Within DFT-PBEsol, europium on the yttrium site (site 2 of 4) in Ba₃Y₄O₉ in R3 (1 in 8) is found to have a lattice parameter a of 6.060 Å, a c-axis lattice parameter of 25.34 Å, a mean dopant-site bond length (CN = 6) of 2.358 Å and an atomic volume change ΔΩ/Ω_0 of 0.630 %. La₂AsSe in P4/mmm was studied in DFT-r2SCAN, where its lattice parameter a equals 4.352 Å and its c-axis lattice parameter equals 6.136 Å. When MgLaCu (P-62m) is measured, a = 7.725 Å (ZrNiAl type). Within DFT-r2SCAN, MgLaCu in P6̄2m is found to have a lattice parameter a of 7.838 Å and a c-axis lattice parameter of 4.036 Å. Within DFT-r2SCAN, indium on the gallium site in L12 Fe₃Ga in Pm3̄m (1 in 8) is found to have a lattice parameter a of 3.664 Å, a mean dopant-site bond length (CN = 12) of 2.649 Å and an atomic volume change ΔΩ/Ω_0 of 1.824 %. KCaAs in P4/nmm was studied in DFT-r2SCAN, where its lattice parameter a equals 5.110 Å and its c-axis lattice parameter equals 7.680 Å. Within DFT-r2SCAN, Ta2Ru2GaAl in Amm2 is found to have a lattice parameter a of 5.361 Å, a b of 4.424 Å, a c-axis lattice parameter of 7.653 Å, a mass per unit volume of 12.09 g/cm³, a mean nearest-neighbour distance of 2.591 Å and an avg. distance from Ru to its 11 NNs of 2.756 Å. Arsenic on the silicon site in Ca₂Pd₃Si in R3̄m (1 in 4) was studied in DFT-r2SCAN, where its lattice parameter a equals 5.590 Å, its c-axis lattice parameter equals 12.20 Å, its mean dopant-site bond length (CN = 6) equals 2.708 Å and its atomic volume change ΔΩ/Ω_0 equals 0.889 %. Within DFT-r2SCAN, cadmium on the gallium site (8-fold site) in Ti₄VGa₃ in I4/mmm (1 in 12) is found to have a lattice parameter a of 4.419 Å, a c-axis lattice parameter of 12.71 Å, a mean dopant-site bond length (CN = 8) of 2.764 Å and an atomic volume change ΔΩ/Ω_0 of 1.199 %. Within DFT-r2SCAN, Sr substituting for Rb in alpha-RbN3 in I4/mcm (1 in 8) is found to have a lattice parameter a of 6.227 Å, a c-axis lattice parameter of 7.583 Å, a mean dopant-site bond length (CN = 8) of 2.741 Å and an atomic volume change ΔΩ/Ω_0 of -0.985 %. Within DFT-r2SCAN, HfTa₃C₂As₂ in P3m1 is found to have a lattice parameter a of 3.347 Å and a c-axis lattice parameter of 11.96 Å. Measurements on TiPt8 (I4/mmm) find a = 8.312, c = 3.897 Å (diffraction). TiPt8 in I4/mmm was studied in DFT-r2SCAN, where its lattice parameter a equals 8.354 Å and its c-axis lattice parameter equals 3.909 Å. Within DFT-r2SCAN, silicon on the germanium site (next to 6 Pd and 3 Sc) in ScPdGe in P31m (1 in 9) is found to have a lattice parameter a of 6.719 Å, a c-axis lattice parameter of 3.921 Å, a mean dopant-site bond length (CN = 9) of 2.615 Å and an atomic volume change ΔΩ/Ω_0 of -0.592 %. Within DFT-r2SCAN, phosphorus on the oxygen site (6-fold site) in SrCu₂O₃ in Cmmm (1 in 18) is found to have a lattice parameter a of 3.973 Å, a b of 11.54 Å, a c-axis lattice parameter of 3.648 Å, a mean dopant-site bond length (CN = 2) of 2.126 Å and an atomic volume change ΔΩ/Ω_0 of 5.714 %. Within DFT-r2SCAN, Tl₂CuNiF₆ in P4/mmm (remark: not the ground state) is found to have a lattice parameter a of 4.093 Å and a c-axis lattice parameter of 8.167 Å. Cl substituting for I in HfBr2I2 in P-1 (1 in 12) was studied in r²SCAN+D3(BJ), where its lattice parameter a equals 6.945 Å, its b equals 7.087 Å, its c-axis lattice parameter equals 7.908 Å, its mean dopant-site bond length (CN = 2) equals 2.583 Å and its atomic volume change ΔΩ/Ω_0 equals -1.105 %. Within DFT-PBEsol, Cu substituting for Co (site 7 of 7) in IrRh6Co7 in P3m1 (14.3% Cu) is found to have a lattice parameter a of 2.622 Å, a c-axis lattice parameter of 29.00 Å, a mean dopant-site bond length (CN = 12) of 2.594 Å and an atomic volume change ΔΩ/Ω_0 of 0.671 %. Within DFT-r2SCAN, MgSc₆Cu₅ in Cmmm is found to have a lattice parameter a of 4.641 Å, a b of 13.97 Å, a c-axis lattice parameter of 6.593 Å, a mass per unit volume of 4.751 g/cm³, a mean nearest-neighbour distance of 2.779 Å and a shortest interatomic distance of 2.764 Å. Nickel on the silver site in Mg₄Pt₂Ag in R3̄m (1 in 4) was studied in DFT-r2SCAN, where its lattice parameter a equals 4.485 Å, its c-axis lattice parameter equals 21.37 Å, its mean dopant-site bond length (CN = 14) equals 2.885 Å and its atomic volume change ΔΩ/Ω_0 equals -1.461 %. SnTi3O7 in P21/m was studied in DFT-r2SCAN, where its lattice parameter a equals 6.562 Å, its b equals 3.780 Å and its c-axis lattice parameter equals 10.75 Å. VO₃ in C2/m was studied in rVV10, where its lattice parameter a equals 11.78 Å, its b equals 3.619 Å and its c-axis lattice parameter equals 10.50 Å. Within DFT-r2SCAN, gallium on the aluminum site (4-fold site) in dicalcium aluminate in Fmmm (1 in 8) is found to have a lattice parameter a of 7.450 Å, a b of 7.605 Å, a c-axis lattice parameter of 14.52 Å, a mean dopant-site bond length (CN = 4) of 1.860 Å and an atomic volume change ΔΩ/Ω_0 of 0.485 %. In the lab, YCrO3 (Pnma) shows a = 5.244, b = 5.524, c = 7.536 Å (orthorhombic distorted perovskite, ceramic, 300 K, Pbnm setting, powder XRD, on the paper's own axes) and a density of 5.746 g/cm³ (perovskite, from unit-cell volume). perovskite yttrium chromite was studied in DFT-r2SCAN (remark: not the ground state), where its lattice parameter a equals 5.548 Å, its b equals 7.552 Å, its c-axis lattice parameter equals 5.246 Å, its mass per unit volume equals 5.708 g/cm³, its mean nearest-neighbour distance equals 2.037 Å and its shortest interatomic distance equals 1.983 Å. AgHg₂I₅ in P1 was studied in DFT-PBEsol, where its lattice parameter a equals 7.111 Å, its b equals 7.227 Å and its c-axis lattice parameter equals 7.808 Å. Within DFT-HSE06, Ga₅AlN₃Sb₃ in Cm is found to have a lattice parameter a of 6.528 Å, a b of 11.12 Å and a c-axis lattice parameter of 6.052 Å. Within DFT-r2SCAN, oxygen on the nitrogen site in Ti₄GaN₂ in Cmcm (25% O) is found to have a lattice parameter a of 3.138 Å, a b of 10.34 Å, a c-axis lattice parameter of 10.67 Å, a mean dopant-site bond length (CN = 6) of 2.145 Å and an atomic volume change ΔΩ/Ω_0 of 0.109 %. Barium on the strontium site in Sr₂Pt₄GaAl₃ in C222 (1 in 6) was studied in DFT-PBEsol, where its lattice parameter a equals 6.247 Å, its b equals 6.246 Å, its c-axis lattice parameter equals 10.04 Å, its mean dopant-site bond length (CN = 18) equals 3.421 Å and its atomic volume change ΔΩ/Ω_0 equals 0.886 %. Cl substituting for O (3-fold site) in SrTi2Nb2O6 in Cmmm (1 in 18) was studied in DFT-PBEsol, where its lattice parameter a equals 5.804 Å, its b equals 5.808 Å, its c-axis lattice parameter equals 8.114 Å, its mean dopant-site bond length (CN = 3) equals 2.480 Å and its atomic volume change ΔΩ/Ω_0 equals 3.446 %. Tungsten on the rhenium site in LiBa₂ReN₄ in P2₁/m (1 in 4) was studied in DFT-HSE06, where its lattice parameter a equals 6.532 Å, its b equals 6.005 Å, its c-axis lattice parameter equals 7.537 Å, its mean dopant-site bond length (CN = 4) equals 1.863 Å and its atomic volume change ΔΩ/Ω_0 equals 0.827 %. Within DFT-r2SCAN, MgAg₂Cu in Fm3̄m is found to have a lattice parameter a of 6.336 Å, a mass per unit volume of 7.929 g/cm³, a mean nearest-neighbour distance of 2.743 Å and a shortest interatomic distance of 2.743 Å. Ga3Al2P3Sb2 in Imm2 was studied in DFT-HSE06, where its lattice parameter a equals 4.056 Å, its b equals 20.36 Å, its c-axis lattice parameter equals 5.699 Å, its mass per unit volume equals 4.232 g/cm³, its mean nearest-neighbour distance equals 2.420 Å and its shortest interatomic distance equals 2.369 Å. Within DFT-r2SCAN, selenium on the phosphorus site (site 3 of 3) in In₆P₅As in P4̄m2 (1 in 10) is found to have a lattice parameter a of 4.234 Å, a c-axis lattice parameter of 17.95 Å, a mean dopant-site bond length (CN = 4) of 2.734 Å and an atomic volume change ΔΩ/Ω_0 of 2.356 %. Cd substituting for In in Hf4ZnInC2 in P-6m2 (1 in 4) was studied in DFT-r2SCAN, where its lattice parameter a equals 3.283 Å, its c-axis lattice parameter equals 14.52 Å, its mean dopant-site bond length (CN = 12) equals 3.208 Å and its atomic volume change ΔΩ/Ω_0 equals -0.014 %.